SevenNet-0 (machine-learned potential) predicts that Rb2CaZn2Se3S (space group Cm) has a cell volume per atom of 28.3 Å³ per atom. Experimentally, InAu3 (Pmmn) has a volume of 17.98 Å³/atom (diffraction). OFR2 predicts that InAu3 (space group Fm-3m) has a cell volume per atom of 18.1 Å³ per atom. PET-OMat-S (machine-learned potential) predicts that CdHgAs4 (space group F222) has a cell volume per atom of 27.1 Å³ per atom. r2SCAN meta-GGA predicts that In3Te (space group P4/mmm) has a cell volume per atom of 28.8 Å³ per atom. BEEF-vdW gives Mn2Co3CuNi2 (space group Fmmm) (remark: doubtful) a cell volume per atom of 11.7 Å³ per atom. Experimentally, PrRuSi2 (P21/m) has a volume of 18.32 Å³/atom (diffraction). DFT (PBEsol) predicts that PrRuSi2 (space group P21/m) has a cell volume per atom of 17.8 Å³ per atom. DFT (PBEsol) gives RhNi4Cu4 (space group I4/mmm) a cell volume per atom of 11.1 Å³ per atom. DFT (PBEsol) gives Be6NiZn (space group R-3m) a cell volume per atom of 8.8 Å³ per atom. HSE06 hybrid DFT predicts that Cs2K4IBr5 (space group Cmmm) has a cell volume per atom of 44.1 Å³ per atom. PET-OMat-S (machine-learned potential) predicts that Li3TaNb2Co3Al3 (space group Cc) has a cell volume per atom of 13.6 Å³ per atom. r2SCAN meta-GGA predicts that In3Ga2As5 (space group C2) has a cell volume per atom of 26.0 Å³ per atom. rev-vdW-DF2 gives bulk Janus 2H-MoSSe a cell volume per atom of 19.1 Å³ per atom. SevenNet-l3i5 (machine-learned potential) predicts that IrNi3B2 (space group C2/m) (remark: doubtful: it relaxed to a cell whose proportions differ from the given one's by over 8%) has a cell volume per atom of 10.5 Å³ per atom. Stillinger-Weber (force field) predicts that Zn4STe3 (space group P-43m) has a cell volume per atom of 26.1 Å³ per atom. r2SCAN+rVV10 predicts that Ba4Sr2Ca3 (space group C2/m) has a cell volume per atom of 54.2 Å³ per atom. DFT (PBEsol) gives Mg3VRh4 (space group R-3m) a cell volume per atom of 14.2 Å³ per atom. Experiment gives Sc2Te3 (Fddd) a volume of 29.41 Å³/atom (298 K, diffraction). HSE06 hybrid DFT predicts that Sc2Te3 (scandium(III) telluride) (space group Fddd) has a cell volume per atom of 30.1 Å³ per atom. r2SCAN meta-GGA predicts that Ca2AlGaAs2O2 (space group Cm) has a cell volume per atom of 18.7 Å³ per atom. MS-PBEl predicts that ScZr3O (space group Pm-3m) has a cell volume per atom of 19.0 Å³ per atom. DFT (PBEsol) predicts that Ga4Al2N3As3 (space group R3) has a cell volume per atom of 16.3 Å³ per atom. r2SCAN meta-GGA gives TiNb2Sn (space group F-43m) a cell volume per atom of 18.2 Å³ per atom. LAK predicts that NaBC (space group P-6m2) has a cell volume per atom of 9.4 Å³ per atom. SOGGA11 gives Mn9SiGe2 (space group P-3m1) a cell volume per atom of 12.6 Å³ per atom. r2SCAN meta-GGA gives KCdSbCl6 (space group P312) a cell volume per atom of 31.0 Å³ per atom. PET-OMat-S (machine-learned potential) gives AuCuAlInTe4 (space group C2) a cell volume per atom of 31.1 Å³ per atom. DFT (PBEsol) predicts that MoW5Al8 (space group Cmmm) has a cell volume per atom of 15.2 Å³ per atom. SevenNet-l3i5+D3(BJ) (machine-learned potential) gives Cd8O2Se5S (space group P1) a cell volume per atom of 24.6 Å³ per atom. PET-OMat-S (machine-learned potential) predicts that BaYAuTe3 (space group Cmcm) has a cell volume per atom of 32.8 Å³ per atom. DFT (PBEsol) gives Zr4RuOs3Fe4Sn4 (space group P-43m) a cell volume per atom of 15.7 Å³ per atom. r2SCAN meta-GGA gives Pt2Au (space group P-3m1) a cell volume per atom of 16.0 Å³ per atom. DFT (PBEsol) predicts that In2FeCo9N3 (space group P-3m1) has a cell volume per atom of 10.6 Å³ per atom. r2SCAN meta-GGA gives CuAgSiSe3 (space group P1) a cell volume per atom of 22.6 Å³ per atom.